Computed values

With Boltzmann transport with scattering in proportion to the density of states (r²SCAN's bands fitted to HSE06's, with spin-orbit coupling), we obtain for orthorhombic SnS (Pnma) (temperature: 600, bands: hse06, doping: 19) a Seebeck coefficient with 10¹⁹ electrons per cm³ at 600 K, with scattering in proportion to the density of states of -222 μV/K and a Seebeck coefficient with 10¹⁹ holes per cm³ at 600 K, with scattering in proportion to the density of states of 356 μV/K.
With r²SCAN+U, we obtain for AlNb4V3O16 (Pmm2) a formation energy of -2.9 eV/atom.
Calculations on orthorhombic Ga2Pd7O10 (Imm2) (spin polarization neglected) with r²SCAN yield a formation energy of -0.9 eV/atom.
Calculations on SrBiTi2O6 (Fm-3m) with r²SCAN, for the best-conducting or the mean polarisation yield an energy of the lowest plasmon for the best-conducting or the mean polarisation of 1.66 eV.
Calculations on tetragonal SnAl2MgSb4 (I-4) (temperature: 600, bands: hse06, carriers: electrons, doping: 19) with perturbation theory (r²SCAN) yield an electronic permittivity, as AMSET was given it of 11.7.
Calculations on tetragonal Nb2ZrC3 (I4/mmm) with r²SCAN yield a bulk modulus of 282 GPa.
Calculations on orthorhombic Al5Au3Sc2 (Cmc21) with r²SCAN yield a plasma energy in r2SCAN of 3.34 eV, a resistivity at 300 K of a square wire 8 nm wide in r2SCAN of 21.6 μΩ cm, a phonon-limited resistivity at 77 K by Ziman's formula in r2SCAN of 3.86 μΩ cm, a Drude lifetime of the electrons at 300 K in r2SCAN of 16.5 fs, a rise of the phonon-limited resistivity with temperature at 300 K in r2SCAN of 0.374 % per K and a ratio of the highest to the lowest resistivity by direction of 8.43.
With optB86b-vdW, we obtain for orthorhombic CuPrCsTe3 (Cmcm) (remark: 4f levels left out) a theoretical band gap of 0.0 eV.
Calculations on hexagonal CrIn2Cu3O6 (P63/mcm) with HSE yield a strongest infrared line in HSE06 of 436 cm⁻¹, a strength of the strongest infrared line in HSE06 of 3051 km/mol per formula unit, a strength per volume of all the infrared lines in HSE06 of 36.83 km/mol per Å³, a share of the strongest infrared line in the strength of all, in HSE06 of 54 % and a highest vibration at Γ, without the longitudinal shift, in HSE06 of 737 cm⁻¹.
Calculations on monoclinic AlScDy2O6 (P21/c) (gap: G0W0) with the Bethe-Salpeter equation (on r²SCAN's bands, from G0W0's gap) (remark: 4f levels left out) yield a theoretical photon energy of the first bright exciton (counted from G0W0's gap) of 6.65 eV.
When VO2 (P21/c) is measured, the volume is 9.79 Å³/atom (diffraction). Calculations on tetragonal VO2 (I4/m) with r²SCAN+U yield a volume of 12 Å³/atom.
Calculations on tetragonal Cd2GeSiP4 (I-4) with DD-r²SCANH with spin-orbit coupling yield a theoretical band gap of 2.1 eV.